Computed values

MACE-MPA-0 (machine-learned potential) predicts that In2Al5As6P (space group #160) has a c44 of 25.06 GPa, a Poisson's ratio ν_H in the Hill approximation of 0.320, an empirical-model Hv of 4.498 GPa, a longitudinal wave speed c_L in a polycrystal of 5.258 km/s, a S-wave velocity of the polycrystalline material of 2.703 km/s and an elastic Debye temperature θ_D of 309.9 K.

GGA-PBEsol predicts that B2 TiCo (space group #221) has a D(E) averaged from about 0.2 eV below to about 0.2 eV above E_F of 1.115 states/eV per atom, an average band velocity magnitude at E_F of 3.164 10⁵ m/s, a spin polarization around the Fermi energy of 13.56 %, a shear modulus (VRH average) of 52.61 GPa, a Young's modulus (Voigt–Reuss–Hill average) of 143.6 GPa and a c11 of 228.0 GPa. Measurements on TiCo (Pm-3m) find a shear modulus of 54 GPa, a Young's modulus of 143 GPa and a C11 of 203 GPa (rectangular parallelepiped resonance).

r²SCAN predicts that Cr3Si-type Nb3Si (uniaxial strain ε = +1.6% along [001]) (remark: doubtful) has a strain energy of 1.422 meV/atom.

LDA gives Ir5CoAl4 (space group #123) (at a pressure of 20 GPa) a magnetization M of 0.25 Bohr magnetons per atom.

rev-vdW-DF2 gives MoS3 (space group #62) ((001) in-plane biaxial strain of +2.4%) a theoretical direct gap E_g,dir of 1.031 eV.

MACE-MPA-0 (machine-learned potential) predicts that Ti4AlC2O (space group #187) has a formation energy per atom of -1.27 eV/atom.

GGA-PBEsol gives Mg2HgZnSeTe3 (space group #25) (remark: doubtful) a static ε_r of 11.8.

LDA gives TaCoSi (space group #62) a theoretical VBM–CBM gap of 0.00 eV.

HSE predicts that AgCuHgGeSe4 (space group #40) (+2.4% [100] uniaxial strain, lateral dimensions fixed) has a D(E) averaged from about 0.4 eV below to about 0.4 eV above E_F of 0.297 states/eV per atom.

HSE predicts that NiZnC4N4 (space group #132) (at a pressure of 6 GPa) has a theoretical VBM–CBM gap of 4.93 eV.

SevenNet-0 (machine-learned potential) predicts that Co8Fe4AlSi3 (space group #221) has an atomic volume of 11.3 Å3/atom.

HSE06+D3(BJ) predicts that TaNbO (space group #99) has a lowest q = 0 optical phonon frequency ν_opt (minus sign if imaginary) of 74.90 1/cm.

r2SCAN+D4 gives In3GaSe4 (space group #156) an atomic volume of 28.5 Å3/atom.

r²SCAN predicts that Ge6Se5Te (space group #12) (at a pressure of 8 GPa) has a lattice parameter a of 12.83 Å, a cell parameter along the b axis of 3.887 Å, a unit-cell edge length c of 10.96 Å, a mass per unit volume of 6.443 g/cm³, an average nearest-neighbor distance of 2.709 Å and a min. Ge–1NN distance of 2.667 Å.

GGA-PBEsol predicts that LaF3 (space group #194) has an atomic volume of 13.5 Å3/atom. In experiments on it, the volume is 13.70 Å³/atom (diffraction).

GGA-PBEsol predicts that IrCo2NiSi4 (space group Pmmm) has a formation energy per atom of -0.44 eV/atom.

GGA-PBEsol gives TiNb2WCo2 (space group #107) a D(E) averaged from about 0.4 eV below to about 0.4 eV above E_F of 1.094 states/eV per atom.

GGA-PBEsol gives Nb2MoRu (space group Fm-3m) a D(E) averaged from about 0.2 eV below to about 0.2 eV above E_F of 0.538 states/eV per atom, a shear modulus (VRH average) of 110.1 GPa, a Young's modulus (Voigt–Reuss–Hill average) of 287.9 GPa, a c11 of 455.1 GPa, a c12 of 146.7 GPa and a c44 of 87.58 GPa.

GGA-PBEsol gives Al4RuCo4Ni (space group #123) a theoretical VBM–CBM gap of 0.00 eV.

LDA predicts that Cu4Ge2SeSTe4 (space group Cm) (remark: doubtful: it includes the strain energy of another functional's geometry) has a formation energy per atom of -0.11 eV/atom.

WC predicts that Mn2N (space group #162) (parallel spin configuration) has a D(E) averaged from about 0.2 eV below to about 0.2 eV above E_F of 0.746 states/eV per atom, a spin polarization around the Fermi energy of 8.50 % and a max. atomic spin moment m_s of 2.028 Bohr magnetons. Experiment gives Mn2N (orthorhombic, Pbcn) an ordered moment of 1.6 μB (for Mn, 120 K).

LDA predicts that cyclohexasulfur (S) (at a pressure of 1.5 GPa) has a lowest q = 0 optical phonon frequency ν_opt (minus sign if imaginary) of 136.8 1/cm.

GGA-PBEsol predicts that Hf4CrC2N3 (space group #107) (remark: not the ground state) has a D(E) averaged from about 0.2 eV below to about 0.2 eV above E_F of 0.383 states/eV per atom, a spin polarization around the Fermi energy of 32.76 % and a max. atomic spin moment m_s of 1.919 Bohr magnetons.

HSE06+D3 gives C7H5N (space group Pc) a theoretical direct gap E_g,dir of 4.650 eV and a hole effective mass m_h* harmonically averaged over directions of 5.788 m₀.